Simulation summary

| Formula | Space group | System | Theory | Remark | Result | expt. |
|---|---|---|---|---|---|---|
| Cu2CdSiSe4 | Pmn21 | - | DFT (r2SCAN) | - | convex hull distance ΔE_hull 0.0 meV/atom; cohesive energy (E_coh) 3.43 eV/atom; crystal density 5.40 g/cm^3 | - |
| MnP-type PdSi | Pnma | dilute Ga solute | DFT (r2SCAN) | it replaces Si | ΔH_soln (at solute saturation) -0.18 eV; volume change of the host lattice 1.0 Å³ per solute atom | - |
| 2H-MoS2 | P63/mmc | Cl on S's site next to Ti on Mo's site | hybrid DFT (HSE06) | - | Eb (positive means attraction) for (Cl(S)–Ti(Mo))^{0} from Cl(S)^{1+} + Ti(Mo)^{1-} 0.97 eV; Eb (positive means attraction) for (Cl(S)–Ti(Mo))^{1-} from Cl(S)^{1+} + Ti(Mo)^{2-} 1.43 eV | - |
| CaOHCl | P6_3mc | Cl monovacancy | DD-RSH-CAM | further charges may be stable | charge-state transition level (1+/0) referenced to the VBM 6.69 eV; charge-state transition level (1+/0) under the CBM 2.25 eV; charge-state transition level (0/1−) referenced to the VBM 7.66 eV; charge-state transition level (0/1−) under the CBM 1.27 eV | - |
| WAl2O6 | P-31m | (10-10) surface, AlO2 termination above WO2 | DFT (r2SCAN) | - | mean in-plane tensile surface stress 1.7 N/m | - |
| monoclinic Ga2CaO4 | - | Ga antisite on the Ca site, on the 4e position, fractional coordinates 0.46, 0.24, 0.15 | hybrid DFT (HSE06) | further charges may be stable | charge-state transition level (1+/1−) referenced to the VBM 4.00 eV; charge-state transition level (1+/1−) under the CBM 0.89 eV | - |
| CrIn3F6 | R-3 | (12-32) surface, In termination above F (out of InF2), F, InF (out of InF2), 2 F and F, from the bulk band edges | hybrid DFT (HSE06) | - | ionisation energy 5.23 eV | - |
| α-quartz SiO2 | P3_221 | C-P pair (C(O)–P(Si)) | PBE0 | - | charge-state transition level (1+/0) referenced to the VBM 3.62 eV | - |
| SrWxMo1−xO4 (x = 0.35) | I4_1/a | random alloy | DFT (r2SCAN) | - | formation energy -2.81 eV/atom | - |
| alpha-Al2O3 | R-3c | Cl on O's site next to interstitial O | DFT (r2SCAN) | - | metastable charge-state transition level (1+/0) referenced to the VBM 3.25 eV; metastable charge-state transition level (0/1−) referenced to the VBM 2.71 eV | - |
| hexagonal Li3P | - | substitutional O on the P site, in the growth environment that most promotes this defect | r2SCAN with HSE06 band edges | - | formation energy for EF in the middle of the band gap 0.86 eV | - |
| corundum-type In2O3 | - | interstitial Li atom, in the growth environment that most promotes this defect | r2SCAN with HSE06 band edges | - | defect formation energy of the +1 charge state for EF at the valence band edge -2.12 eV; defect formation energy of the 0 charge state for EF at the valence band edge 0.60 eV | - |
| Ca2Sr2P2O | I4/mmm | (101) surface, half a layer of CaO termination above Sr, from the bulk band edges | hybrid DFT (HSE06) | - | ionisation energy 2.83 eV | - |
| AlFe | P4/mmm | dilute Mn solute | DFT (r2SCAN) | it replaces Fe; with a chemical potential of -0.19 eV for the replaced atom | solution energy referenced to the solute's elemental chemical potential -0.14 eV | - |
| RhSr8Si2O14 | C2 | (001) surface, SrO termination above O | DFT (r2SCAN) | - | γ_avg 1.35 J/m^2; unoccupied surface-state depth (Ec − Ess) 0.34 eV; average of the principal surface stresses (mean of both faces, tension positive) 0.0 N/m | - |
| IrF3 | R-3c | - | DFT (r2SCAN) | - | convex hull distance ΔE_hull 0.0 meV/atom; cohesive energy (E_coh) 3.97 eV/atom; crystal density 8.56 g/cm^3; formation energy per atom including spin-orbit coupling -1.560 eV/atom | formation enthalpy -1013 kJ/mol for Ir2F6 (0 K) |